At the PBEsol level, CuAlTe$_{2}$ (copper aluminum telluride) [I$\bar{4}$2d, no. 122] (+2.4% uniaxial strain along [110]) (remark: without LO-TO splitting) shows a top optical phonon of 317 cm⁻¹.
According to MACE-MPA-0 (machine-learned potential), ZnSiN$_{2}$ (zinc silicon nitride) [P3m1, no. 156] (remark: without LO-TO splitting) has a top optical phonon of 963 cm⁻¹.
According to PBEsol, hexagonal close-packed iridium (remark: without LO-TO splitting) has a top optical phonon of 205 cm⁻¹.
According to PBE, TiSe2O6 [P21/c] (-1.5% biaxial strain in the (100) plane) (remark: without LO-TO splitting) has a top optical phonon of 869 cm⁻¹.
At the PET-OMat-S (machine-learned potential) level, Fe$_{2}$CoPt [Pmmm, no. 47] (remark: doubtful: it relaxed to a cell whose proportions differ from the given one's by over 8%; without LO-TO splitting) shows a top optical phonon of 231 cm⁻¹.
According to rev-vdW-DF2, InBN$_{2}$ [P$\bar{6}$m2, no. 187] (remark: without LO-TO splitting) has a top optical phonon of 900 cm⁻¹.
At the PBEsol level, rhombohedral germanium monotelluride (+3% biaxial strain in the (0001) plane) (remark: without LO-TO splitting) shows a top optical phonon of 102 cm⁻¹. Experimentally, unstrained GeTe (rhombohedral, R3m) has a highest zone-centre phonon of 122 cm⁻¹ (A1 mode, Raman).
At the PBE level, cubic nickel monoxide (remark: doubtful; without LO-TO splitting) shows a top optical phonon of 333 cm⁻¹. Experimentally, it has a highest zone-centre phonon of 399 cm⁻¹ (at room temperature, by infrared reflectivity, on a single crystal).
At the LDA level, wurtzite cadmium(II) selenide [P6$_{3}$mc, no. 186] (+1.5% uniaxial strain along [11-20]) (remark: without LO-TO splitting) shows a top optical phonon of 192 cm⁻¹.
At the PBE level, InGaPAs [Pmm2, no. 25] (remark: without LO-TO splitting) shows a top optical phonon of 306 cm⁻¹.
According to MACE-MPA-0 (machine-learned potential), rock-salt YSe [Fm-3m] (remark: without LO-TO splitting) has a top optical phonon of 170 cm⁻¹.
At the EAM (force field) level, CsCl-type AuMg (+1.2% uniaxial strain along [001]) (remark: without LO-TO splitting) shows a top optical phonon of 260 cm⁻¹.
According to PET-OMAD-S (machine-learned potential), In$_{2}$AlSb$_{3}$ [I$\bar{4}$m2, no. 119] (remark: without LO-TO splitting) has a top optical phonon of 306 cm⁻¹.
According to PBE, LaCuHf$_{2}$O$_{6}$ [P4/mmm, no. 123] (remark: without LO-TO splitting) has a top optical phonon of 753 cm⁻¹.
According to SevenNet-0 (machine-learned potential), TiTaRu2 [Fm-3m] (remark: without LO-TO splitting) has a top optical phonon of 165 cm⁻¹.
According to PBE, MgLa2TiO6 [R-3] (remark: without LO-TO splitting) has a top optical phonon of 691 cm⁻¹. Experiment gives MgLa2TiO6 (P21/c) a highest zone-centre phonon of 722.2 cm⁻¹ (powder, Raman).
At the PET-MAD-S 1.6 (machine-learned potential) level, ZnSnBi$_{2}$ [R3m, no. 160] (remark: without LO-TO splitting) shows a top optical phonon of 178 cm⁻¹.
At the PET-OMat-S (machine-learned potential) level, WMoAl$_{10}$ [P312, no. 149] (remark: without LO-TO splitting) shows a top optical phonon of 392 cm⁻¹.
At the PBEsol level, Li2GeMoO6 [R-3] (+4.5% shear strain between [11-20] and [1-100]) (remark: without LO-TO splitting) shows a top optical phonon of 860 cm⁻¹.
According to GFN1-xTB (tight binding), B$_{2}$NAs [P$\bar{6}$m2, no. 187] (remark: doubtful: it relaxed to a cell whose proportions differ from the given one's by over 8%; without LO-TO splitting) has a top optical phonon of 1296 cm⁻¹.
According to r2SCAN, Li$_{2}$RuAl [F$\bar{4}$3m, no. 216] (remark: without LO-TO splitting) has a top optical phonon of 455 cm⁻¹.
At the MACE-MPA-0 (machine-learned potential) level, Zn$_{3}$Au$_{3}$GaSb [R3m, no. 160] (remark: without LO-TO splitting) shows a top optical phonon of 175 cm⁻¹.
According to PBE+D3, fluorite-type magnesium difluoride (remark: without LO-TO splitting) has a top optical phonon of 394 cm⁻¹. When MgF2 (P42/mnm) is measured, the highest zone-centre phonon is 515 cm⁻¹ (polarized Raman scattering at room temperature).
At the PBE+D3 level, InAlSb$_{2}$ [R3m, no. 160] (+6.75% shear strain between [11-20] and [0001]) (remark: without LO-TO splitting) shows a top optical phonon of 306 cm⁻¹.